Compound; Space group; System; Method; Remark; Result; measured
Ruddlesden-Popper strontium orthostannate; I4/mmm, no. 139; at a pressure of 4 GPa; DFT-PBE; -; B_0 129 GPa; Sr2SnO4 (I4/mmm) at ambient pressure: bulk modulus 122 GPa (powder, synchrotron XRD in a diamond anvil cell)
WC-type chromium monocarbide; -; (0001) biaxial strain, ε_∥ = -3%, ε_⊥ = 0; DFT-PBE; without LO-TO splitting; top zone-centre optical mode 653 cm^-1; -
TaWSe4; -; sheet; DFT-r2SCAN; -; work function Φ 5.43 eV; -
Ba1 C2 Fe1 O6; R3̄c, no. 167; -; PBE+U; -; volume per atom 13.1 Å3/atom; -
Mo1 S1 Se1; P6̄m2, no. 187; -2.25% biaxial strain parallel to (0001); DFT-HSE06; -; computed E_g 1.34 eV; Mo1 S1 Se1 (P3m1): optical gap 1.78 eV (film, 1 layer, 0 K, photoluminescence of the neutral exciton)
cadmium telluride; -; -; revPBE+D3(BJ); -; B_0 44 GPa; bulk modulus 42.4 GPa (zincblende)
Hg1 Na4 P2; R3̄m, no. 166; -; PBE0; -; computed direct band gap 2.459 eV; -
Hf1 O1 Se1; -; isolated sheet, under an in-plane biaxial strain of +0.5%; CHGNet 0.3.0+D3(BJ) (machine-learned potential); without LO-TO splitting; top zone-centre optical mode 429 cm^-1; -